Compound & Space group & System & experimental value & Functional & Remark & Calculated minimum direct band gap [eV] \\
\hline
wurtzite ZnS & P63mc & +2.4% biaxial strain in the (0001) plane & unstrained ZnS (2H, P63mc): band gap = 3.91 eV (2 K, gap at Gamma) & GW (G0W0 from PBE) & - & 2.997 \\
rock-salt ScN & Fm-3m & - & smallest direct gap = 2.1 eV (rock-salt) & GW (G0W0 from PBE) & - & 1.779 \\
rock-salt CaS & #225 & - & smallest direct gap = 5.34 eV (NaCl type, single crystal, 2 K, direct gap at X point) & r2SCANh+D4+SOC & - & 4.292 \\
YScGa₂O₆ & #14 & - & - & HSE & - & 3.974 \\
InGaAlN3 & Cc & +1.6% uniaxial strain along [010] & - & PBE0 & - & 3.345 \\
KInTe₂ & #140 & - & - & HSE06@PBE & - & 1.904 \\
MgO & Fm-3m & at 9 GPa & MgO (Fm-3m) at ambient pressure: band gap = 7.77 eV & PBE0@PBE & - & 7.856 \\
RbLaS₂ & #166 & ε_[0001] = +0.8%, uniaxial & - & r²SCAN & - & 3.121 \\
YTaO4 & P21 & +2% biaxial strain in the (001) plane, other dimensions held & unstrained YTaO4 (C2/c): optical gap = 5.0 eV (single crystal, absorption edge from Tauc plots of polarized transmittance) & GGA-PBEsol & - & 3.240 \\
Al8P7As & Pmm2 & - & - & r²SCAN & - & 1.857 \\
HfGeO₄ & #59 & fixed HfZrO₄ cell & - & GGA-PBE & - & 0.278 \\
Mg₄SnSiO₈ & #216 & under biaxial strain of -2.4% in the (001) plane & - & HSE06@PBE & - & 5.114 \\
CdZn₃O₄ & #115 & - & CdZn3O4 (alloy, P63mc): band gap = 2.46 eV (film, near-band-edge luminescence) & PBE0@PBE & - & 2.541 \\
InAlN₂ & #156 & ε_[0001] = +1.5%, uniaxial & Al0.5In0.5N (alloy, wurtzite, P63mc): optical gap = 2.56 eV (film, sputtered on sapphire, degenerate n-type 10^20-10^21 cm-3, Burstein-Moss shifted) & GW (G0W0 from PBE) & - & 1.532 \\
In3GaSe3S & P3m1 & +2.25% shear strain between [1-100] and [0001] & - & optB88-vdW & - & 0.504 \\
In₂GaAlO₆ & #8 & +2% equibiaxial strain in (001), other strain components zero & - & PBE0@PBE & - & 3.739 \\
ScH₃O₃ & #176 & - & - & B3LYP & - & 6.563 \\
alpha-GaN & - & uniaxially strained by -1.5% along [0001], zero transverse strain & unstrained GaN (P63mc): band gap = 3.4 eV (bulk) & HSE06@PBE & - & 3.312 \\
Pb₃S₂Te & #139 & ε_[001] = -0.5%, uniaxial & - & HSEsol & - & 0.322 \\
HP3-SiS₂ & - & under biaxial strain of -0.75% in the (001) plane & - & PBEsol0 & - & 4.427 \\
alpha-NaVO₃ & #15 & under biaxial strain of -0.5% in the (100) plane & unstrained NaVO3 (C2/c): band gap = 3.1 eV (powder, 295 K, diffuse reflectance) & HSE & - & 4.834 \\
SrTiO₃ & #160 & - & SrTiO3 (cubic perovskite, Pm-3m): smallest direct gap = 3.77 eV (single crystal, 300 K, spectroscopic ellipsometry) & GW (G0W0 from PBE) & - & 4.222 \\
Sc₂GaAl₂N₅ & #44 & - & - & HSE & - & 3.675 \\
tetragonal ZrO₂ & - & under biaxial strain of -3% in the (001) plane & ZrO2 (tetragonal, P42/nmc): smallest direct gap = 5.87 eV (film, nanostructure, 5 nm layers in Al2O3 nanolaminate, Al2O3 absorption subtracted, optical transmission and reflection) & GW (G0W0 from PBEsol) & - & 5.982 \\
rock-salt LiH & - & uniaxially strained by +1.6% along [111], zero transverse strain & - & GW (G0W0 from LDA) & - & 4.641 \\
LiAuRe₂O₈ & #82 & - & - & HSE06@PBE & - & 2.459 \\
Sc₃AlN₄ & #65 & +1.6% equibiaxial strain in (001), other strain components zero & - & GGA-PBEsol & - & 0.216 \\
BaPbTi₂O₆ & #107 & - & - & GGA-PBE & - & 2.115 \\
MgCdZnO₃ & #156 & under biaxial strain of +0.5% in the (0001) plane & - & GGA-PBEsol & doubtful: the gap is so narrow that the bands may be crossed or inverted & 0.097 \\
tetragonal WO₃ & #130 & external pressure of 4 GPa & WO3 (P21/c) at ambient pressure: smallest direct gap = 3.5 eV (direct optical gap, photoelectrochemical) & LDA & - & 1.196 \\
LaYO3 & P3m1 & at 5 GPa & - & vdW-DF-cx & - & 4.355 \\
CdMg4S3Se2 & R3m & - & - & r²SCAN & - & 2.772 \\